First-principles data

Li2MgPbSe4 (I-4) by DFT-LDA → formation enthalpy -0.81 eV per atom
BaCoIrAs2 (F222) by r2SCAN meta-GGA → density of states within about 0.4 eV of the Fermi energy 0.602 states/eV per atom, highest Gamma-point phonon wavenumber of the calculated cell 262.0 cm^-1, ΔH_mix relative to BaIr2As2 (I4/mmm) and BaCo2As2 (I4/mmm) 8.686 meV atom⁻¹
CaLaAl2Si2 (P-3m1) by PET-OMAD-S (machine-learned potential) → compression modulus 62 GPa
Cs2Li2PtO4 (C2/m) by SevenNet-0 (machine-learned potential) → compression modulus 57 GPa
CaLuS2 (P4/mmm) by DFT (PBEsol) (remark: without LO-TO splitting) → highest Γ-point phonon frequency 333 cm^-1
SrAg (R-3m) by PET-MAD-S 1.6 (machine-learned potential) → lowest q = 0 optical phonon frequency ν_opt (minus sign if imaginary) 66.67 cm^-1
Ta2WMo2C5 (P3m1) by DFT (PBEsol) (remark: doubtful: the average over energy may be far from the value at the Fermi level itself, and can even change the other way) → density of states within about 0.2 eV of the Fermi energy 0.418 states/eV per atom
BaAgAuS2 (Cmme) by B1WC → theoretical energy gap 1.68 eV
NaLiSe (P42/mmc) by DFT (PBEsol) → static k value 12.4
AgCu2AsS4 (Pmn21) by HSE06 hybrid DFT → mass per unit volume 4.584 g/cm3, average nearest-neighbour interatomic distance 2.268 angstrom, lattice constant a 7.799 angstrom, b lattice parameter 6.463 angstrom, length of lattice vector c 6.297 angstrom, As–neighbour distance averaged over the 4 closest atoms 2.201 angstrom
Ag4Cu4Bi3Sb (P-43m) by HSE06 hybrid DFT → density of states within about 0.4 eV of the Fermi energy 0.324 states/eV per atom, highest Gamma-point phonon wavenumber of the calculated cell 165.4 cm^-1, ΔH_mix relative to AgCuSb (F-43m) and AgCuBi (F-43m) -0.278 meV atom⁻¹
Pb3GeSn2S2Se4 (Amm2) by rev-vdW-DF2 → formation enthalpy -0.51 eV per atom
BaAu2TiTe4 (I222) by r2SCAN meta-GGA (remark: without LO-TO splitting) → highest Γ-point phonon frequency 279 cm^-1
ScZr2N2 (Immm) by r2SCAN meta-GGA → formation enthalpy -1.62 eV per atom
HfRuRhAl (F-43m) by r2SCAN meta-GGA → formation enthalpy -1.06 eV per atom
YAl2 (P6/mmm), +2% biaxial (0001) strain at constant perpendicular cell length by HSE06 hybrid DFT → theoretical energy gap 0.00 eV [experimental value: unstrained YAl2 (Fd-3m): band gap 0 eV (a metal, no gap)]